Simulation summary

Formula	Space group	System	Functional	Remark	Result	experimental value
Ag2HgSiS4	Pmn21	-1.5% biaxial strain in the (001) plane	SCAN	-	calculated smallest direct gap 0.883 eV	-
monoclinic MgHg2STe2	#8	external pressure of 1.5 GPa	RS-DDH	-	calculated smallest direct gap 0.854 eV	-
wurtzite ZnTe	P63mc	started as wurtzite	PBEsol+D3	-	calculated smallest direct gap 1.456 eV	ZnTe (P63mc): band gap 2.3 eV (nanostructure, micro-photoluminescence of single nanowires at room temperature)
36H-silicon carbide	-	under biaxial strain of +0.5% in the (0001) plane	DFT-HSE06	-	calculated smallest direct gap 3.935 eV	unstrained SiC (3C, F-43m): smallest direct gap 6.0 eV (298 K)
NaTaO3	Fd-3m	-	DFT-r2SCAN	-	calculated smallest direct gap 3.597 eV	NaTaO3 (perovskite, Pnma): band gap 4.0 eV (powder, solid-state synthesis at 850 °C)
rhombohedral Ti3PtS8	#166	-	HSE06+D3	-	calculated smallest direct gap 0.796 eV	-
tetragonal LaAgTiO4	#129	external pressure of 9 GPa	MGGAC	-	calculated smallest direct gap 3.148 eV	-
monoclinic NaSnF2Cl	#11	-	DFT-HSE06	-	calculated smallest direct gap 4.724 eV	-
trigonal Hf2SnSSe5	#156	-	GW (G0W0 from HSE06)	-	calculated smallest direct gap 1.992 eV	-
orthorhombic Ge2N2O	#36	+1.5% [100] uniaxial strain	BLYP	-	calculated smallest direct gap 2.929 eV	-
tetragonal CsHBr2	#140	+1.5% shear, axes [110] and [001]	DFT-r2SCAN	-	calculated smallest direct gap 5.246 eV	-
tetragonal SnZrO3	#99	-0.5% [110] uniaxial strain	DFT-PBEsol	-	calculated smallest direct gap 2.026 eV	-
monoclinic K2TaNbO6	#8	+2% [001] uniaxial strain	DD-r2SCANH	-	calculated smallest direct gap 4.800 eV	-
monoclinic C8H18N2Te4	#12	+1.5% biaxial strain in (100), no Poisson relaxation	HSE06+D3(BJ)	-	calculated smallest direct gap 1.789 eV; hole mass (harmonic mean over directions) 1.022 m_e	-
tetragonal BeOsSi	#107	-	r2SCAN0	-	calculated smallest direct gap 3.272 eV	-
Zn3STe2	P3m1	-	AK13	-	calculated smallest direct gap 1.425 eV	-
hexagonal gallium sesquisulfide	#169	-	SCAN+rVV10	-	calculated smallest direct gap 2.216 eV	Ga2S3 (monoclinic, Cc): band gap 3.05 eV (single crystal, 300 K, thermoreflectance)
rhombohedral B2PAs	#160	under biaxial strain of +2.4% in the (10-10) plane	evGW@r2SCAN	-	calculated smallest direct gap 3.553 eV	-
In2Al5As6Sb	R3m	-0.75% uniaxial strain along [1-100]	DFT-HSE06	-	calculated smallest direct gap 0.331 eV	-
cubic PbSrAsSbO6	#216	-	WC	-	calculated smallest direct gap 1.616 eV	-
triclinic C9H5N	#2	under biaxial strain of +3% in the (010) plane	optB88-vdW	doubtful: the cell may not be fully relaxed	calculated smallest direct gap 2.934 eV	-
Ru2As3P	Pm	+2.4% biaxial strain in the (001) plane	DFT-PBEsol	-	calculated smallest direct gap 0.702 eV	-
Ba2PbO2S2	P21/m	-	DFT-PBEsol	-	calculated smallest direct gap 1.080 eV	-
tetragonal silicon disulfide	#140	at the lattice parameters of SiSe2	PBEsol+D3(BJ)	doubtful: it relaxed to a cell whose proportions differ from the given one's by over 8%	calculated smallest direct gap 2.415 eV	-
rhombohedral GeBi2Te4	#166	+2% biaxial strain in (10-10), no Poisson relaxation	DFT (LDA)	-	calculated smallest direct gap 0.724 eV	unstrained GeBi2Te4 (R-3m): optical gap 0.23 eV (298 K)
monoclinic C6H7NS3	#11	-	SG4	-	calculated smallest direct gap 1.488 eV	-
orthorhombic HfTiGe2O8	#44	under biaxial strain of -0.75% in the (001) plane	HSE12s	-	calculated smallest direct gap 3.867 eV	-
tetragonal lithium perrhenate	#110	-	PBE0	-	calculated smallest direct gap 6.791 eV; shear modulus (Hill average) 12.13 GPa; Young's modulus (Hill average) 31.50 GPa; elastic constant C11 39.92 GPa; elastic constant C12 12.91 GPa; elastic constant C13 22.66 GPa	-
Cu2ZnSnS4	I-4	-2.4% uniaxial strain along [110]	revM06	-	calculated smallest direct gap 3.171 eV	-
cubic carbon diselenide	#205	external pressure of 2 GPa	MS-PBEl	-	calculated smallest direct gap 2.350 eV	-
RbHg2ScTe4	I222	+1.5% shear strain between [010] and [100]	sX-LDA	-	calculated smallest direct gap 1.940 eV; hole mass (harmonic mean over directions) 1.762 m_e	-
cubic NaAu3TiTe4	#215	-	DFT-HSE06	-	calculated smallest direct gap 1.836 eV	-